Calculated properties

Crystal & Symmetry & Case & measured & Functional & Remark & Result \\
\hline
InGa4P5 & R3m & +1% uniaxial strain along [0001] & - & GFN1-xTB (tight binding) & - & strain energy E_s 0.874 meV atom⁻¹; axial stress under uniaxial loading (tensile positive) 1.218 GPa \\
ordered Cs₀.₅Rb₀.₅CaP & #99 & - & - & r2SCAN meta-GGA & - & a 5.072 angstrom; unit-cell parameter c 7.947 angstrom; mass per unit volume 2.928 g/cm3; mean nearest-neighbour (NN) spacing 3.120 angstrom \\
ScHfCuZn & #99 & - & - & PET-OMAD-S (machine-learned potential) & without LO-TO splitting & highest Γ-point phonon frequency 217 cm-1 \\
Ca₃LaAl₈ & #156 & - & - & r2SCAN meta-GGA & - & mass per unit volume 3.050 g/cm3; mean nearest-neighbour (NN) spacing 2.969 angstrom; a 5.709 angstrom; unit-cell parameter c 9.162 angstrom; mean bond length between the Ca site and its 16 nearest neighbours 3.361 angstrom \\
Ba₃P₂O₈ & #166 & +6.75% shear strain between [1-100] and [11-20] & - & HSE06 hybrid DFT & - & calculated energy gap 7.01 eV \\
In₃Sn & #139 & - & - & HSE06 hybrid DFT & doubtful: it relaxed to a cell whose proportions differ from the given one's by over 8% & calculated energy gap 0.00 eV \\
ordered YTe₀.₅Se₀.₅ & #160 & +1.5% uniaxial strain along [11-20] & - & r2SCAN meta-GGA & - & unit-cell parameter c 21.68 angstrom; mass per unit volume 5.963 g/cm3; mean nearest-neighbour (NN) spacing 2.911 angstrom; distance from yttrium to the closest atom in its first coordination shell 2.821 angstrom; largest Y–ligand distance in the first coordination shell 3.159 angstrom; mean lateral strain ε_lat -0.414 % \\
Ga₂AlSbAs₂ & #8 & - & - & r2SCAN meta-GGA & - & mean bond length between the Sb site and its 4 nearest neighbours 2.631 angstrom \\
CuAg₃Br₄Cl₄ & #12 & - & - & HSE06+D3(BJ) & - & electronic DOS in a window of about ±0.4 eV centered on the Fermi energy 0.267 states/eV per atom; spin polarization around the Fermi energy -15.83 %; largest local magnetic moment (spin contribution) 0.648 μ_B \\
LuScCu₄O₈ & #82 & - & - & vdW-DF2 & - & net magnetic moment μ 0.00 Bohr magnetons per atom \\
CaScGe₂ & #38 & - & - & MS-B86bl & doubtful: it includes the strain energy of another functional's geometry & formation energy from the elements -0.65 eV per atom \\
Cd₂HgSe₃ & #44 & - & - & GGA-PBEsol & - & lowest zone-center optical phonon frequency (negative if imaginary) 28.42 cm-1; κ_l,avg (300 K) 1.996 W/mK; directionally averaged lattice thermal conductivity at 300 K without isotope scattering 2.011 W/mK \\
ordered Mg₀.₅Zn₀.₅S₀.₇₅Te₀.₂₅ & #156 & at 4 GPa & - & HSE06 hybrid DFT & - & a 3.953 angstrom; unit-cell parameter c 13.11 angstrom; mass per unit volume 3.773 g/cm3; mean nearest-neighbour (NN) spacing 2.395 angstrom; distance from sulfur to the closest atom in its first coordination shell 2.310 angstrom; largest S–ligand distance in the first coordination shell 2.409 angstrom \\
MnNi₅ & #65 & - & - & PBEsol+SOC & - & net magnetic moment μ 1.02 Bohr magnetons per atom \\
ordered Ga₀.₅Al₁.₅PBi & #160 & +0.75% biaxial strain in the (0001) plane & - & GGA-PBEsol & - & strain energy E_s 1.069 meV atom⁻¹; average in-plane stress (σ_xx + σ_yy)/2 (tensile > 0) 0.883 GPa \\
VPd₂Pt & #123 & - & - & GGA-PBEsol & - & net magnetic moment μ 0.30 Bohr magnetons per atom \\
Mo₂TaSi₃ & #38 & - & - & SevenNet-l3i5 (machine-learned potential) & - & formation energy from the elements -0.28 eV per atom \\
ordered K₀.₅Na₀.₅BaBr₃ & #146 & +1.5% biaxial strain in the (0001) plane, other dimensions held & - & HISS & - & calculated minimum direct energy gap 6.106 eV \\
NbNi₃ & #221 & - & - & HSE06 hybrid DFT & - & calculated energy gap 0.00 eV \\
Au₃In & #59 & at 6 GPa & Au3In (Pmmn): a = 4.746, b = 5.864, c = 5.168 Å (diffraction, on the paper's own axes) & r2SCAN meta-GGA & doubtful: the k-mesh, or the interpolation on it, may be too coarse & a 4.661 angstrom; lattice constant b 5.909 angstrom; unit-cell parameter c 5.125 angstrom; mean nearest-neighbour (NN) spacing 2.882 angstrom; distance from gold to the closest atom in its first coordination shell 2.880 angstrom; largest Au–ligand distance in the first coordination shell 2.980 angstrom \\
Cu₂GaBTe₃Se & #1 & - & - & r2SCAN meta-GGA & - & directionally averaged hole effective mass (harmonic mean) 0.227 m_0; highest Γ-point phonon frequency of the simulation cell 501.8 cm-1; formation energy referenced to the I-4 phases of Cu₂GaBSe₄ and Cu₂GaBTe₄ 14.67 meV atom⁻¹ \\
SrPdO₃ & #12 & +1% biaxial strain in the (010) plane & - & HSE06 hybrid DFT & - & calculated energy gap 3.07 eV \\
ZrNbGe₂Sb₂ & #99 & - & - & optB86b-vdW & - & electronic DOS in a window of about ±0.2 eV centered on the Fermi energy 0.296 states/eV per atom \\
K₂AlTlTe₄ & #121 & - & - & r2SCAN+D3(BJ)-ATM & - & formation energy from the elements -0.81 eV per atom \\